Relaxed structures from a DFT study of Fe on Dy's site in Dy2O3 (Ia-3)

They can include metastable forms and reference structures, such as a clean host or a free molecule. Learned potentials proposed many of the starting structures, and made any amorphous part.

A periodic cell (Dy63FeO96, charge -1, atomic moments summing to 3.9 μB), relaxed in r2SCAN with forces of up to 0.12 eV/Å left:
160
Lattice="-10.5989 -10.5989 0 -10.5989 0 -10.5989 0 -10.5989 -10.5989" pbc="T T T"
Fe -21.106 -21.113 -21.076
O -12.057 -11.953 -20.164
O -14.843 -14.39 -19.832
O -17.271 -16.945 -19.7
Dy -13.584 -15.885 -18.554
Dy -12.871 -10.608 -18.593
Dy -15.89 -13.242 -18.208
Dy -10.594 -7.975 -18.234
O -17.267 -14.848 -17.393
O -14.519 -11.641 -17.398
O -9.221 -9.553 -17.381
O -16.942 -19.695 -17.271
O -14.847 -17.387 -17.269
O -11.631 -12.094 -17.272
O -12.087 -9.229 -16.951
O -19.697 -17.27 -16.946
O -14.398 -14.522 -16.943
Dy -13.245 -18.205 -15.89
Dy -15.898 -15.895 -15.898
Dy -10.598 -15.895 -15.898
Dy -18.553 -13.587 -15.892
Dy -13.242 -12.897 -15.909
Dy -15.901 -10.6 -15.893
Dy -10.598 -10.596 -15.903
Dy -7.947 -8.288 -15.9
O -14.402 -19.827 -14.854
O -17.392 -17.265 -14.85
O -12.095 -14.522 -14.852
O -9.101 -11.97 -14.85
O -14.401 -9.228 -14.853
O -11.642 -17.393 -14.52
O -16.941 -14.396 -14.525
O -14.848 -12.096 -14.525
O -9.552 -9.101 -14.522
O -11.644 -6.801 -14.529
O -14.525 -16.939 -14.399
O -19.829 -14.853 -14.402
O -9.226 -14.855 -14.397
O -11.97 -11.64 -14.401
O -6.672 -9.553 -14.402
Dy -15.893 -18.551 -13.589
Dy -10.598 -13.247 -13.594
Dy -18.206 -15.888 -13.245
Dy -12.899 -15.903 -13.243
Dy -13.59 -10.599 -13.248
Dy -8.29 -10.597 -13.25
Dy -2.97 -10.593 -13.229
Dy -12.91 -5.299 -13.249
Dy -10.622 -18.59 -12.873
Dy -5.298 -13.251 -12.909
Dy -15.903 -13.242 -12.9
Dy -10.598 -7.946 -12.906
O -12.013 -20.108 -12.124
O -9.224 -16.959 -12.083
O -14.522 -14.85 -12.095
O -17.256 -11.625 -12.091
O -6.678 -11.648 -12.097
O -11.968 -9.555 -12.093
O -9.226 -6.343 -12.094
O -11.639 -14.396 -11.972
O -20.107 -12.135 -11.997
O -9.556 -12.092 -11.97
O -14.844 -9.101 -11.969
O -4.275 -9.11 -11.969
O -6.346 -6.793 -11.973
O -11.649 -3.816 -11.976
O -12.096 -17.256 -11.627
O -17.389 -14.522 -11.643
O -6.799 -14.53 -11.642
O -14.392 -11.972 -11.642
O -3.816 -11.972 -11.647
O -9.1 -9.225 -11.641
O -12.092 -6.675 -11.644
Dy -7.978 -18.237 -10.589
Dy -15.893 -15.902 -10.6
Dy -10.594 -15.9 -10.6
Dy -13.246 -13.594 -10.597
Dy -18.578 -12.881 -10.612
Dy -7.948 -12.906 -10.599
Dy -15.893 -10.601 -10.593
Dy -10.596 -10.597 -10.596
Dy -5.299 -10.598 -10.603
Dy -13.245 -8.289 -10.597
Dy -2.61 -8.331 -10.606
Dy -7.947 -7.601 -10.596
Dy -10.599 -5.291 -10.598
Dy -13.216 -2.953 -10.601
O -9.101 -14.519 -9.55
O -12.093 -11.969 -9.554
O -17.375 -9.222 -9.554
O -6.799 -9.225 -9.551
O -14.397 -6.666 -9.554
O -3.8 -6.68 -9.555
O -9.1 -3.926 -9.559
O -9.55 -17.379 -9.222
O -14.853 -14.402 -9.227
O -16.938 -12.083 -9.224
O -6.35 -12.096 -9.225
O -11.638 -9.102 -9.224
O -1.023 -9.125 -9.244
O -9.555 -6.795 -9.224
O -11.969 -14.85 -9.1
O -9.226 -11.64 -9.101
O -3.924 -9.566 -9.107
O -14.516 -9.547 -9.098
O -6.67 -6.344 -9.101
O -11.966 -4.245 -9.109
O -9.231 -1.02 -9.134
Dy -10.598 -13.248 -8.289
Dy -5.289 -7.954 -8.299
Dy -15.896 -7.944 -8.289
Dy -10.588 -2.604 -8.332
Dy -18.226 -10.593 -7.975
Dy -2.991 -5.309 -7.955
Dy -8.288 -15.898 -7.948
Dy -12.904 -10.598 -7.945
Dy -7.605 -10.597 -7.944
Dy -8.297 -5.291 -7.95
Dy -10.596 -7.947 -7.6
Dy -5.307 -2.647 -7.61
O -14.527 -11.645 -6.8
O -9.227 -9.555 -6.79
O -1.367 -6.354 -6.807
O -11.97 -6.341 -6.796
O -6.672 -4.257 -6.795
O -9.554 -14.401 -6.67
O -11.644 -12.094 -6.673
O -6.344 -9.102 -6.668
O -4.255 -6.8 -6.673
O -9.553 -3.797 -6.676
O -3.807 -3.932 -6.35
O -6.805 -1.368 -6.352
O -6.794 -11.972 -6.344
O -12.095 -9.224 -6.344
O -9.101 -6.673 -6.339
Dy -13.251 -12.912 -5.298
Dy -10.601 -10.6 -5.287
Dy -7.953 -8.303 -5.282
Dy -2.645 -7.613 -5.308
Dy -5.298 -5.302 -5.298
Dy -0.002 -5.302 -5.302
Dy -7.952 -2.991 -5.304
Dy -5.301 -0.001 -5.302
O -9.109 -11.967 -4.262
O -6.797 -6.677 -4.252
O -1.505 -3.937 -4.26
O -9.56 -9.108 -3.91
O -6.35 -3.812 -3.927
O -4.262 -1.506 -3.936
O -11.978 -11.652 -3.813
O -6.68 -9.56 -3.792
O -3.929 -6.353 -3.805
Dy -10.594 -13.23 -2.966
Dy -5.306 -7.957 -2.988
Dy -8.339 -10.609 -2.595
Dy -7.611 -5.312 -2.642
O -3.928 -4.253 -1.5
O -6.352 -6.809 -1.364
O -9.172 -9.272 -0.978
Dy -5.297 -5.298 -0.001

A periodic cell (Dy31FeO48, net moment 5 μB), relaxed in HSE06:
80
Lattice="0 0 -10.5989 0 10.5989 0 10.5989 0 0" pbc="T T T"
Dy 8.001 2.252 -10.576
Dy 2.629 2.967 -10.58
O 9.205 9.293 -9.694
O 3.825 1.377 -9.554
O 6.819 3.918 -9.561
O 1.496 6.701 -9.569
O 9.691 1.392 -9.296
O 1.046 3.827 -9.223
O 6.353 6.814 -9.243
O 4.212 9.106 -9.239
O 1.304 9.691 -9.209
O 6.7 1.032 -9.103
O 3.927 4.251 -9.098
O 9.235 6.386 -9.109
Dy 5.317 2.652 -8.294
Dy 0.024 8.001 -8.349
Dy 2.966 0.02 -7.972
Dy 7.619 5.31 -7.961
Dy 8.346 10.575 -8.004
Dy 2.306 5.319 -7.949
Dy 0.02 2.63 -7.634
Dy 5.288 7.959 -7.623
O 1.377 1.047 -6.774
O 9.238 4.245 -6.816
O 3.925 6.354 -6.793
O 6.679 9.559 -6.823
O 4.25 1.503 -6.673
O 6.354 3.807 -6.676
O 1.038 6.819 -6.683
O 9.565 9.101 -6.704
O 9.105 1.363 -6.388
O 1.502 3.928 -6.35
O 6.79 6.673 -6.358
O 3.784 9.24 -6.356
Dy -0.001 -0.001 -5.302
Dy 5.298 0 -5.302
Dy 2.65 2.307 -5.281
Dy 7.957 2.978 -5.311
Dy -0.001 5.298 -5.302
Dy 5.299 5.299 -5.301
Dy 2.638 7.62 -5.293
Dy 7.945 8.291 -5.321
O 9.095 6.67 -4.254
O 6.813 1.359 -4.247
O 3.807 3.925 -4.247
O 1.491 9.235 -4.216
O 1.03 1.497 -3.9
O 9.558 3.779 -3.921
O 4.242 6.791 -3.928
O 6.346 9.095 -3.931
O 3.917 1.039 -3.782
O 6.672 4.243 -3.81
O 1.358 6.354 -3.787
O 9.22 9.552 -3.83
Dy 5.308 2.639 -2.981
Dy 10.575 7.969 -2.969
Dy 8.29 5.28 -2.655
Dy 2.25 0.024 -2.599
Dy 2.978 5.287 -2.643
Dy 7.63 10.577 -2.632
Dy 10.574 2.597 -2.255
Dy 5.28 7.946 -2.31
O 1.362 4.213 -1.494
O 6.669 6.346 -1.505
O 3.896 9.566 -1.501
O 9.292 0.907 -1.395
O 6.385 1.492 -1.365
O 4.244 3.785 -1.361
O 9.551 6.771 -1.38
O 0.907 9.205 -1.308
O 9.1 3.897 -1.035
O 3.777 6.68 -1.043
O 6.77 9.221 -1.049
O 1.391 1.305 -0.909
Dy 5.298 0 -0.003
Fe 10.597 0 -0.002
Dy 5.298 5.299 -0.002
Dy 10.597 5.299 -0.002
Dy 7.968 7.631 -0.025
Dy 2.596 8.346 -0.027

A periodic cell (Dy31FeO48, charge -1, net moment 4 μB), relaxed in HSE06:
80
Lattice="0 0 -10.5989 0 10.5989 0 10.5989 0 0" pbc="T T T"
Fe 0.003 0.014 -10.577
Dy 5.295 0 -10.595
Dy 7.99 2.262 -10.585
Dy 2.618 2.966 -10.59
Dy 5.295 5.3 -10.594
Dy 10.595 5.3 -10.597
O 6.803 3.924 -9.553
O 1.493 6.679 -9.561
O 9.122 9.24 -9.577
O 3.811 1.376 -9.55
O 9.578 1.475 -9.232
O 1.04 3.816 -9.219
O 6.347 6.808 -9.23
O 4.244 9.107 -9.224
O 6.674 1.033 -9.096
O 3.926 4.256 -9.089
O 9.225 6.35 -9.102
O 1.352 9.59 -9.129
Dy 5.305 2.646 -8.293
Dy 0.005 7.996 -8.333
Dy 2.961 0.005 -7.972
Dy 7.609 5.301 -7.954
Dy 8.331 10.59 -7.989
Dy 2.297 5.309 -7.949
Dy 0 2.624 -7.628
Dy 5.293 7.958 -7.61
O 1.37 1.045 -6.779
O 9.229 4.249 -6.804
O 3.925 6.346 -6.794
O 6.67 9.557 -6.804
O 4.251 1.507 -6.664
O 6.341 3.802 -6.665
O 1.037 6.808 -6.673
O 9.562 9.1 -6.674
O 9.101 1.371 -6.345
O 1.503 3.933 -6.337
O 6.793 6.67 -6.345
O 3.787 9.234 -6.348
Dy 5.295 0.001 -5.296
Dy 10.592 0 -5.295
Dy 2.641 2.301 -5.285
Dy 7.953 2.986 -5.298
Dy 5.296 5.301 -5.294
Dy 10.595 5.3 -5.296
Dy 2.636 7.613 -5.296
Dy 7.947 8.297 -5.305
O 9.086 6.666 -4.255
O 1.489 9.229 -4.25
O 6.802 1.366 -4.244
O 3.797 3.929 -4.248
O 1.028 1.498 -3.915
O 9.552 3.791 -3.92
O 4.246 6.799 -3.925
O 6.337 9.093 -3.928
O 3.918 1.041 -3.787
O 6.665 4.25 -3.796
O 1.362 6.349 -3.789
O 9.217 9.552 -3.81
Dy 5.295 2.639 -2.981
Dy 10.592 7.974 -2.963
Dy 2.256 0.007 -2.599
Dy 2.982 5.298 -2.637
Dy 8.293 5.29 -2.643
Dy 7.63 10.596 -2.619
Dy 10.583 2.604 -2.259
Dy 5.287 7.952 -2.298
O 9.232 1.019 -1.469
O 1.366 4.248 -1.489
O 6.664 6.342 -1.501
O 3.919 9.568 -1.495
O 6.343 1.493 -1.366
O 4.242 3.791 -1.361
O 9.548 6.784 -1.373
O 1.024 9.114 -1.367
O 1.461 1.356 -1.005
O 9.095 3.922 -1.028
O 3.788 6.675 -1.039
O 6.78 9.223 -1.042
Dy 7.971 7.634 0
Dy 2.599 8.335 -0.008

A periodic cell (Dy31FeO48, charge -2, net moment 3 μB), relaxed in HSE06 with forces of up to 0.11 eV/Å left:
80
Lattice="0 0 -10.5989 0 10.5989 0 10.5989 0 0" pbc="T T T"
Dy 7.952 7.616 -10.593
Dy 5.337 10.588 -10.592
Dy 2.6 2.952 -10.528
Fe 0.555 0.491 -10.038
O 3.914 1.396 -9.58
O 6.809 3.923 -9.571
O 1.498 6.708 -9.542
O 8.932 9.115 -9.394
O 9.554 1.507 -9.253
O 1.025 3.899 -9.211
O 6.321 6.784 -9.233
O 4.255 9.132 -9.212
O 6.704 1.052 -9.1
O 3.928 4.26 -9.076
O 9.231 6.312 -9.108
O 1.345 9.574 -9.109
Dy 5.336 2.653 -8.305
Dy 10.557 7.999 -8.327
Dy 8.312 0.002 -7.973
Dy 2.965 0.082 -8.001
Dy 7.621 5.285 -7.965
Dy 2.297 5.33 -7.948
Dy 0.078 2.58 -7.653
Dy 5.296 7.969 -7.614
O 9.242 4.233 -6.822
O 3.935 6.356 -6.793
O 6.668 9.568 -6.794
O 1.399 1.014 -6.686
O 4.258 1.524 -6.673
O 6.357 3.807 -6.664
O 1.028 6.809 -6.679
O 9.579 9.105 -6.628
O 6.801 6.67 -6.357
O 3.781 9.241 -6.364
O 9.134 1.383 -6.339
O 1.524 3.923 -6.345
Dy 10.589 0.007 -5.26
Dy 2.649 2.294 -5.263
Dy 7.971 2.983 -5.306
Dy 5.304 5.303 -5.296
Dy 10.593 5.29 -5.326
Dy 2.633 7.621 -5.311
Dy 7.95 8.294 -5.304
Dy 5.274 10.592 -5.303
O 6.781 1.367 -4.28
O 9.082 6.647 -4.283
O 1.494 9.233 -4.28
O 3.805 3.936 -4.244
O 6.317 9.08 -3.954
O 1.05 1.501 -3.891
O 9.562 3.809 -3.936
O 4.244 6.802 -3.931
O 3.916 1.027 -3.785
O 6.669 4.243 -3.8
O 1.368 6.321 -3.819
O 9.21 9.529 -3.791
Dy 5.287 2.633 -2.981
Dy 0.009 7.949 -2.984
Dy 8.291 5.298 -2.652
Dy 7.614 0.009 -2.649
Dy 2.984 5.296 -2.631
Dy 2.257 10.57 -2.582
Dy 10.591 2.635 -2.288
Dy 5.295 7.952 -2.308
O 9.108 1.209 -1.676
O 1.386 4.267 -1.469
O 6.645 6.321 -1.521
O 1.204 8.927 -1.479
O 3.966 9.579 -1.492
O 6.306 1.487 -1.371
O 4.236 3.781 -1.36
O 9.532 6.806 -1.389
O 6.806 9.209 -1.068
O 1.463 1.372 -1.027
O 9.103 3.974 -1.023
O 3.806 6.669 -1.035
Dy 8.003 2.27 -0.04
Dy 0.008 5.334 -0.011
Dy 5.294 5.277 -0.007
Dy 2.635 8.304 -0.005

A periodic cell (Dy31FeO48, charge -3, net moment 2 μB), relaxed in HSE06:
80
Lattice="0 0 -10.5989 0 10.5989 0 10.5989 0 0" pbc="T T T"
Dy 7.939 7.607 -10.589
Dy 2.623 8.322 -10.59
Dy 5.349 10.583 -10.591
Dy 2.543 2.916 -10.474
Fe 0.644 0.647 -9.954
O 3.966 1.41 -9.612
O 6.807 3.923 -9.573
O 1.499 6.709 -9.549
O 8.899 9.098 -9.38
O 9.507 1.532 -9.225
O 0.986 3.966 -9.189
O 6.309 6.779 -9.232
O 4.269 9.143 -9.216
O 6.708 1.05 -9.1
O 3.922 4.261 -9.068
O 9.221 6.312 -9.118
O 1.375 9.508 -9.068
Dy 5.333 2.65 -8.31
Dy 10.558 8.012 -8.327
Dy 2.914 0.126 -8.056
Dy 8.322 0.01 -7.976
Dy 7.624 5.284 -7.966
Dy 2.289 5.333 -7.95
Dy 0.125 2.543 -7.684
Dy 5.288 7.983 -7.616
O 9.236 4.24 -6.817
O 3.936 6.359 -6.792
O 6.668 9.569 -6.795
O 4.261 1.531 -6.678
O 6.359 3.807 -6.663
O 1.024 6.806 -6.676
O 1.409 0.986 -6.633
O 9.575 9.106 -6.62
O 6.795 6.669 -6.358
O 3.78 9.236 -6.36
O 9.144 1.383 -6.329
O 1.531 3.922 -6.338
Dy 2.649 2.289 -5.265
Dy 7.982 2.983 -5.31
Dy 5.298 5.298 -5.301
Dy 10.592 5.277 -5.335
Dy 2.633 7.623 -5.316
Dy 7.946 8.29 -5.31
Dy 5.263 10.592 -5.322
Dy 10.583 0.007 -5.249
O 6.778 1.367 -4.291
O 9.074 6.637 -4.289
O 1.482 9.221 -4.287
O 3.806 3.936 -4.24
O 6.309 9.074 -3.962
O 1.05 1.498 -3.89
O 9.569 3.804 -3.93
O 4.241 6.795 -3.931
O 3.922 1.025 -3.793
O 6.668 4.241 -3.804
O 1.366 6.309 -3.82
O 9.2 9.515 -3.786
Dy 5.283 2.633 -2.975
Dy 0.01 7.939 -2.992
Dy 7.606 0.01 -2.66
Dy 8.29 5.289 -2.652
Dy 2.982 5.289 -2.617
Dy 2.272 10.558 -2.587
Dy 0.01 2.623 -2.276
Dy 5.289 7.947 -2.309
O 9.097 1.22 -1.7
O 1.383 4.27 -1.455
O 6.637 6.31 -1.525
O 1.219 8.899 -1.502
O 3.978 9.575 -1.494
O 6.311 1.481 -1.378
O 4.24 3.782 -1.363
O 9.515 6.813 -1.399
O 1.533 1.375 -1.091
O 6.813 9.2 -1.084
O 9.105 3.979 -1.024
O 3.804 6.669 -1.03
Dy 8.011 2.272 -0.041
Dy 5.277 5.265 -0.007
Dy 0.007 5.35 -0.016

A periodic cell (Dy31FeO48, charge +3), relaxed in HSE06:
80
Lattice="0 0 -10.5989 0 10.5989 0 10.5989 0 0" pbc="T T T"
Fe 0.006 0.009 -10.592
Dy 7.974 2.257 -10.568
Dy 2.654 2.993 -10.536
O 9.344 9.416 -9.879
O 3.832 1.378 -9.57
O 6.839 3.906 -9.571
O 1.495 6.738 -9.567
O 9.882 1.252 -9.417
O 6.354 6.824 -9.253
O 1.182 9.884 -9.35
O 1.03 3.834 -9.223
O 4.139 9.105 -9.24
O 6.737 1.033 -9.105
O 3.917 4.246 -9.104
O 9.237 6.455 -9.108
Dy 5.332 2.665 -8.285
Dy 0.032 7.976 -8.345
Dy 7.623 5.325 -7.954
Dy 8.337 10.558 -7.978
Dy 2.993 0.065 -7.946
Dy 2.315 5.332 -7.935
Dy 0.063 2.656 -7.608
Dy 5.274 7.95 -7.628
O 1.376 1.031 -6.768
O 9.248 4.244 -6.825
O 3.916 6.359 -6.79
O 6.69 9.567 -6.842
O 4.244 1.497 -6.684
O 6.358 3.812 -6.684
O 1.03 6.841 -6.695
O 9.565 9.101 -6.74
O 9.105 1.361 -6.461
O 1.496 3.917 -6.355
O 6.783 6.68 -6.361
O 3.773 9.249 -6.358
Dy 2.665 2.316 -5.268
Dy 7.948 2.972 -5.325
Dy 5.296 5.297 -5.304
Dy 10.596 5.303 -5.3
Dy 2.647 7.623 -5.276
Dy 7.933 8.282 -5.336
Dy 5.299 10.596 -5.3
Dy 10.595 10.598 -5.301
O 6.822 1.347 -4.246
O 3.811 3.916 -4.242
O 9.097 6.681 -4.245
O 1.492 9.238 -4.147
O 1.033 1.496 -3.863
O 9.567 3.759 -3.911
O 4.24 6.784 -3.921
O 6.354 9.099 -3.92
O 3.906 1.031 -3.761
O 6.68 4.241 -3.818
O 1.347 6.355 -3.776
O 9.22 9.563 -3.837
Dy 5.324 2.649 -2.977
Dy 10.536 7.945 -2.989
Dy 2.973 5.275 -2.651
Dy 8.281 5.264 -2.666
Dy 7.611 10.536 -2.657
Dy 2.255 0.032 -2.625
Dy 10.557 2.623 -2.263
Dy 5.263 7.934 -2.319
O 1.36 4.14 -1.495
O 6.68 6.356 -1.503
O 3.861 9.567 -1.5
O 6.454 1.492 -1.364
O 4.242 3.774 -1.351
O 9.562 6.764 -1.381
O 9.415 0.721 -1.255
O 0.723 9.344 -1.188
O 9.101 3.86 -1.035
O 3.757 6.69 -1.034
O 6.763 9.22 -1.038
O 1.251 1.184 -0.718
Dy 7.944 7.611 -0.064
Dy 5.301 5.301 -0.005
Dy 10.596 5.3 -0.004
Dy 2.622 8.339 -0.044
Dy 5.298 10.596 -0.003

A periodic cell (Dy31FeO48, charge +3, net moment 4 μB), relaxed in HSE06 with forces of up to 0.24 eV/Å left:
80
Lattice="0 0 -10.5989 0 10.5989 0 10.5989 0 0" pbc="T T T"
Dy 7.964 2.279 -10.571
Dy 5.294 5.293 -10.594
Dy 5.29 10.591 -10.592
Dy 2.664 2.996 -10.528
O 9.431 9.409 -9.869
O 3.819 1.363 -9.561
O 6.829 3.912 -9.561
O 1.495 6.728 -9.551
O 9.837 1.313 -9.445
O 6.346 6.822 -9.25
O 1.029 9.812 -9.337
O 1.048 3.842 -9.221
O 4.084 9.1 -9.238
O 6.738 1.024 -9.108
O 3.928 4.236 -9.096
O 9.226 6.431 -9.101
Dy 5.332 2.647 -8.287
Dy 0.024 7.869 -8.26
Dy 8.345 10.587 -7.954
Dy 2.981 0.07 -7.918
Dy 2.331 5.313 -7.932
Dy 7.607 5.314 -7.938
Dy 0.062 2.659 -7.628
Dy 5.266 7.95 -7.627
O 1.368 1.035 -6.769
O 9.249 4.247 -6.827
O 3.922 6.36 -6.779
O 6.689 9.567 -6.844
O 4.238 1.482 -6.689
O 6.351 3.805 -6.681
O 1.048 6.81 -6.662
O 9.557 9.099 -6.738
O 9.103 1.367 -6.456
O 1.498 3.914 -6.358
O 6.774 6.684 -6.358
O 3.774 9.249 -6.353
Dy 5.307 0.001 -5.301
Dy 10.596 0.005 -5.294
Dy 2.661 2.316 -5.274
Dy 7.947 2.979 -5.324
Dy 0.003 5.286 -5.284
Dy 5.299 5.295 -5.295
Dy 2.661 7.616 -5.261
Dy 7.933 8.283 -5.329
O 6.832 1.347 -4.246
O 3.813 3.916 -4.242
O 9.103 6.684 -4.248
O 1.494 9.238 -4.175
O 1.038 1.501 -3.872
O 9.562 3.766 -3.918
O 4.251 6.785 -3.905
O 6.352 9.099 -3.905
O 3.924 1.037 -3.777
O 6.683 4.238 -3.814
O 1.354 6.357 -3.765
O 9.216 9.563 -3.841
Dy 5.327 2.646 -2.978
Dy 10.539 7.956 -2.99
Dy 2.27 0.028 -2.655
Dy 2.979 5.271 -2.65
Dy 8.288 5.269 -2.671
Dy 7.609 10.536 -2.662
Dy 10.567 2.653 -2.284
Dy 5.264 7.938 -2.305
O 1.369 4.153 -1.492
O 6.682 6.351 -1.494
O 3.872 9.564 -1.499
O 6.441 1.477 -1.362
O 9.573 6.759 -1.382
O 9.407 0.783 -1.304
O 4.246 3.772 -1.346
O 0.77 9.394 -1.256
O 9.102 3.873 -1.044
O 3.753 6.686 -1.031
O 6.802 9.221 -0.995
O 1.267 1.233 -0.761
Fe 0.011 0.102 -0.095
Dy 7.934 7.561 -0.075
Dy 2.596 8.323 -0.062
Dy 0.009 5.286 -0.01

A periodic cell (Dy31FeO48, charge +3, net moment 4 μB), relaxed in HSE06:
80
Lattice="0 0 -10.5989 0 10.5989 0 10.5989 0 0" pbc="T T T"
Dy 5.31 5.309 -10.592
Dy 10.588 5.296 -10.591
Dy 5.3 10.586 -10.591
Dy 8.003 2.247 -10.547
Dy 2.638 2.974 -10.542
O 9.331 9.382 -9.846
O 3.842 1.377 -9.572
O 6.835 3.91 -9.567
O 1.501 6.731 -9.577
O 9.832 1.272 -9.378
O 1.218 9.835 -9.334
O 1.044 3.839 -9.214
O 6.361 6.827 -9.249
O 4.154 9.104 -9.243
O 6.727 1.028 -9.104
O 3.923 4.241 -9.119
O 9.238 6.447 -9.107
Dy 0.041 7.981 -8.35
Dy 5.328 2.658 -8.289
Dy 2.979 0.047 -7.973
Dy 7.635 5.316 -7.972
Dy 8.345 10.558 -7.99
Dy 2.324 5.333 -7.948
Dy 0.049 2.638 -7.636
Dy 5.271 7.96 -7.632
O 1.361 1.016 -6.78
O 9.257 4.236 -6.833
O 3.937 6.35 -6.778
O 6.675 9.57 -6.829
O 4.228 1.49 -6.69
O 6.363 3.815 -6.679
O 1.048 6.831 -6.688
O 9.555 9.089 -6.739
O 9.101 1.354 -6.45
O 6.794 6.681 -6.365
O 1.52 3.916 -6.345
O 3.777 9.253 -6.347
Dy 5.314 0.014 -5.315
Dy 2.589 2.246 -5.329
Dy 7.963 2.963 -5.33
Dy 5.375 5.342 -5.334
Dy 10.597 5.302 -5.299
Dy 2.647 7.615 -5.278
Dy 7.943 8.293 -5.33
Dy 10.582 10.574 -5.306
O 3.717 3.925 -4.26
O 9.097 6.678 -4.252
O 6.842 1.339 -4.224
O 1.504 9.239 -4.151
O 1.005 1.48 -3.885
O 9.553 3.766 -3.919
O 4.231 6.72 -3.912
O 6.335 9.099 -3.927
O 6.658 4.236 -3.813
O 1.348 6.359 -3.767
O 9.215 9.548 -3.843
O 3.908 1.177 -3.749
Dy 10.537 7.952 -2.98
Dy 5.414 2.624 -2.907
Dy 8.291 5.273 -2.66
Dy 2.233 0.052 -2.607
Dy 2.937 5.33 -2.563
Dy 7.636 10.516 -2.64
Dy 10.555 2.619 -2.258
Dy 5.272 7.937 -2.316
O 1.349 4.158 -1.481
O 6.679 6.354 -1.503
O 3.866 9.58 -1.522
O 6.46 1.486 -1.354
O 4.233 3.791 -1.39
O 9.563 6.755 -1.383
O 9.379 0.763 -1.272
O 0.764 9.34 -1.229
O 9.094 3.863 -1.036
O 3.761 6.704 -1.022
O 6.752 9.211 -1.044
O 1.265 1.224 -0.769
Dy 7.958 7.62 -0.065
Fe 10.595 -0.001 -0.005
Dy 2.603 8.364 -0.036

A periodic cell (Dy31FeO48, charge -3, net moment 4 μB), relaxed in HSE06 with forces of up to 0.16 eV/Å left:
80
Lattice="0 0 -10.5989 0 10.5989 0 10.5989 0 0" pbc="T T T"
Dy 7.972 7.633 -10.598
Dy 2.589 8.316 -10.586
Fe 0.106 0.074 -10.547
Dy 8.087 2.302 -10.53
Dy 10.513 5.213 -10.521
O 3.839 1.375 -9.563
O 6.698 3.901 -9.635
O 1.475 6.641 -9.563
O 9.009 9.142 -9.459
O 9.611 1.357 -9.227
O 1.116 3.802 -9.207
O 6.341 6.776 -9.24
O 4.284 9.103 -9.232
O 6.69 1.035 -9.095
O 3.931 4.27 -9.084
O 9.209 6.373 -9.097
O 1.427 9.457 -9.015
Dy 5.308 2.642 -8.319
Dy 10.584 7.987 -8.32
Dy 2.949 0.014 -7.989
Dy 7.663 5.194 -8.043
Dy 2.298 5.31 -7.957
Dy 8.332 10.578 -7.989
Dy 10.517 2.673 -7.707
Dy 5.32 7.945 -7.62
O 1.362 1.055 -6.795
O 3.934 6.351 -6.802
O 6.669 9.546 -6.794
O 4.254 1.513 -6.672
O 6.345 3.783 -6.682
O 9.218 4.302 -6.701
O 1.044 6.802 -6.663
O 9.565 9.097 -6.641
O 6.814 6.648 -6.356
O 3.799 9.235 -6.351
O 9.095 1.388 -6.336
O 1.492 3.939 -6.346
Dy 5.299 0.005 -5.31
Dy 10.596 0.014 -5.314
Dy 2.628 2.305 -5.317
Dy 7.964 2.997 -5.29
Dy 0.007 5.308 -5.283
Dy 5.309 5.301 -5.318
Dy 2.635 7.623 -5.308
Dy 7.949 8.287 -5.305
O 6.793 1.37 -4.251
O 3.788 3.936 -4.263
O 1.481 9.23 -4.279
O 9.098 6.681 -4.246
O 1.032 1.502 -3.958
O 9.565 3.81 -3.925
O 4.251 6.801 -3.942
O 6.329 9.091 -3.94
O 3.924 1.041 -3.812
O 6.657 4.252 -3.807
O 1.372 6.374 -3.781
O 9.216 9.557 -3.81
Dy 5.291 2.636 -2.981
Dy 10.591 7.985 -2.937
Dy 8.29 5.304 -2.65
Dy 7.64 0.024 -2.611
Dy 2.966 5.303 -2.634
Dy 2.277 10.597 -2.617
Dy 0.009 2.617 -2.292
Dy 5.284 7.961 -2.308
O 9.188 1.135 -1.581
O 1.357 4.283 -1.471
O 6.642 6.343 -1.528
O 3.938 9.572 -1.496
O 6.327 1.506 -1.363
O 4.235 3.806 -1.383
O 9.54 6.771 -1.364
O 1.097 9.083 -1.394
O 1.584 1.434 -1.155
O 9.079 3.934 -1.112
O 3.775 6.688 -1.059
O 6.782 9.223 -1.057
Dy 5.319 0.008 -0.004
Dy 2.618 2.955 -0.003
Dy 5.274 5.305 -0.011
